{"formula": "NbP (niobium phosphide)", "sg": "P-6m2, No. 187", "case": "at 2.5 gigapascals", "xc": "PET-OMat-S (machine-learned potential)", "atomic volume [A^3/atom]": 16}
{"formula": "ordered Mg0.375Cd0.5Hg0.125Se", "sg": "Pm, No. 6", "case": "under biaxial strain of +2% in the (010) plane", "xc": "revPBE+D3", "atomic volume [A^3/atom]": 28}
{"formula": "BiGeSbTe4", "sg": "I-4m2, No. 119", "case": "at 2 gigapascals", "xc": "PW91", "calculated E_gap [eV]": 0.0, "observed": "BiGeSbTe4 (trigonal, R-3m) at ambient pressure: band gap 0.2 eV"}
{"formula": "Ti4CN3", "sg": "Pm-3m", "case": "at 7.5 GPa", "xc": "DFT-PBEsol", "N(E) within ~0.2 eV of E_F [states/eV per atom]": 0.352, "VRH shear modulus G [GPa]": 227.7, "VRH Young's modulus [GPa]": 553.9, "elastic modulus C11 [GPa]": 717.1, "elastic modulus C12 [GPa]": 129.2, "elastic modulus C44 [GPa]": 191.8}
{"formula": "BiNaY", "sg": "I4/mmm, No. 139", "case": "under biaxial strain of -1.5% in the (001) plane", "xc": "DFT-PBE", "N(E) within ~0.2 eV of E_F [states/eV per atom]": 0.461, "elastic strain energy [meV per atom]": 4.741, "average in-plane normal stress (+ tensile, − compressive) [GPa]": -1.677}
{"formula": "SbTe", "sg": "P63/mmc, No. 194", "xc": "HSE03", "calculated E_gap [eV]": 0.0}
{"formula": "8H-silicon carbide", "sg": "P63mc, No. 186", "case": "under biaxial strain of +3% in the (0001) plane", "xc": "DFT-PBEsol", "elastic strain energy [meV per atom]": 32.31, "average in-plane normal stress (+ tensile, − compressive) [GPa]": 15.73}
{"formula": "Ge2SnTiO6", "sg": "R3m", "xc": "DFT-PBE", "hole eff. mass (directional harmonic avg.) [m0]": 2.236, "VRH shear modulus G [GPa]": 36.17, "VRH Young's modulus [GPa]": 97.85, "elastic modulus C11 [GPa]": 213.0, "elastic modulus C12 [GPa]": 120.2}
{"formula": "In2AlGaO6", "sg": "Cm", "case": "+1.6% biaxial strain in the (001) plane, other dimensions held", "xc": "DFT-PBEsol", "elastic strain energy [meV per atom]": 3.382, "average in-plane normal stress (+ tensile, − compressive) [GPa]": 3.369}
{"formula": "Ag8KY", "sg": "C2/m, No. 12", "xc": "PET-OMAD-S (machine-learned potential)", "VRH shear modulus G [GPa]": 17.13, "VRH Young's modulus [GPa]": 46.77}
{"formula": "ordered AlTe0.25Se0.25S0.5", "sg": "P3m1, No. 156", "case": "uniaxial strain ε = +2% along [11-20]", "xc": "PBE+D3(BJ)", "lattice parameter a [Å]": 3.732, "c-axis lattice parameter [Å]": 16.07, "calculated density [g/cm^3]": 3.205, "average nearest-neighbor distance ⟨d_NN⟩ [Å]": 2.438, "smallest first-neighbour distance of sulfur [Å]": 2.362, "longest S–X distance (X = first-shell neighbor) [Å]": 2.381}
{"formula": "AgORb", "sg": "I4/mmm, No. 139", "case": "under biaxial strain of -1% in the (001) plane", "xc": "MACE-MPA-0+D3(BJ) (machine-learned potential)", "atomic volume [A^3/atom]": 24, "observed": "unstrained AgORb (I4/mmm): volume 23.74 Å³/atom (diffraction)"}
{"formula": "Li2PbTiO4", "sg": "I-4m2", "case": "at 6 GPa", "xc": "PET-OMat-S+D3(BJ) (machine-learned potential)", "atomic volume [A^3/atom]": 12}
{"formula": "CuSiO3 (copper metasilicate)", "sg": "Pmn21, No. 31", "xc": "r2SCAN+D4", "N(E) within ~0.2 eV of E_F [states/eV per atom]": 0.294}
{"formula": "wurtzite zinc telluride", "sg": "P63mc, No. 186", "case": "under biaxial strain of +0.5% in the (0001) plane", "xc": "PBE+D3(BJ)", "elastic strain energy [meV per atom]": 0.470, "average in-plane normal stress (+ tensile, − compressive) [GPa]": 0.532}
{"formula": "AlAs3BiIn3", "sg": "Amm2, No. 38", "xc": "r2SCAN+D4", "remark": "without LO-TO splitting", "highest phonon wavenumber at q = 0 (without LO–TO splitting) [cm-1]": 301}
{"formula": "AgInOSe", "sg": "P3m1", "xc": "DFT (LDA)", "remark": "doubtful", "average v_F [10⁵ m/s]": 2.722}
{"formula": "Cu2F3", "sg": "R-3c", "case": "on the lattice of Ag2F3", "xc": "HSEsol", "calculated E_gap [eV]": 0.0}
{"formula": "Mn2O7SW", "sg": "P21, No. 4", "xc": "PBE+U", "maximum site-projected spin moment [μ_B]": 4.630}
{"formula": "GdLaO3", "sg": "P3m1, No. 156", "xc": "DFT-HSE06", "remark": "doubtful: the k-points may have missed a band edge, or a crossing of bands", "calculated E_gap [eV]": 5.6}
{"formula": "FeGdPt", "sg": "Imma, No. 74", "case": "under biaxial strain of +2.4% in the (001) plane", "xc": "DFT-PBE", "N(E) within ~0.2 eV of E_F [states/eV per atom]": 0.887, "spin polarization P close to the Fermi level [%]": -49.52, "maximum site-projected spin moment [μ_B]": 6.656, "elastic strain energy [meV per atom]": 11.21, "average in-plane normal stress (+ tensile, − compressive) [GPa]": 3.944}
{"formula": "MgPbSSe", "sg": "R3m", "xc": "PET-OMAD-S (machine-learned potential)", "elastic modulus C44 [GPa]": 39.47, "Poisson's ratio (Hill)": 0.276, "longitudinal sound speed in the polycrystalline material [km s⁻¹]": 4.008, "transverse elastic wave velocity in the polycrystal [km s⁻¹]": 2.231, "elastic Debye temperature θ_D [K]": 260.7}
{"formula": "ordered GaP0.8As0.2", "sg": "Cm, No. 8", "xc": "GFN1-xTB (tight binding)", "remark": "without LO-TO splitting", "highest phonon wavenumber at q = 0 (without LO–TO splitting) [cm-1]": 335}
{"formula": "omeiite (As2Os)", "xc": "PET-MAD-S 1.6 (machine-learned potential)", "atomic volume [A^3/atom]": 17, "observed": "volume 16.66 Å³/atom (298 K, diffraction)"}
{"formula": "As3RbZn4", "sg": "P4/mmm, No. 123", "case": "uniaxial strain ε = +0.8% along [110]", "xc": "CHGNet 0.3.0+D3(BJ) (machine-learned potential)", "atomic volume [A^3/atom]": 22, "observed": "unstrained As3RbZn4 (P4/mmm): volume 22.52 Å³/atom (200 K, diffraction)"}
{"formula": "α-Ga2O3", "sg": "R-3c", "case": "+1.2% biaxial strain in the (0001) plane", "xc": "GFN1-xTB (tight binding)", "elastic strain energy [meV per atom]": 2.694, "average in-plane normal stress (+ tensile, − compressive) [GPa]": 3.407}
{"formula": "Al2LaLuO6", "sg": "P-3m1, No. 164", "xc": "DFT-PBE", "formation energy per atom [eV/atom]": -3.1}
{"formula": "AsAuLi2S4", "sg": "P-42m, No. 111", "xc": "DFT-HSE06", "calculated min. direct gap [eV]": 1.522}
{"formula": "ordered W0.25Mo0.75STe", "sg": "Pm, No. 6", "case": "ε_biax = +3% in the (001) plane, all other strains zero", "xc": "HSE06@PBE", "calculated min. direct gap [eV]": 1.544}
{"formula": "CGe4Si5", "sg": "Imm2, No. 44", "case": "under biaxial strain of +1% in the (001) plane", "xc": "GFN1-xTB (tight binding)", "frequency of the lowest Γ-point optical mode (negative values denote imaginary frequencies) [cm-1]": 19.04}
{"formula": "CFeSe3", "sg": "R-3c, No. 167", "xc": "DFT-r2SCAN", "calculated E_gap [eV]": 0.0}
{"formula": "Al4CoNi2Rh", "sg": "Pmmm, No. 47", "xc": "DFT-PBEsol", "N(E) within ~0.4 eV of E_F [states/eV per atom]": 0.493}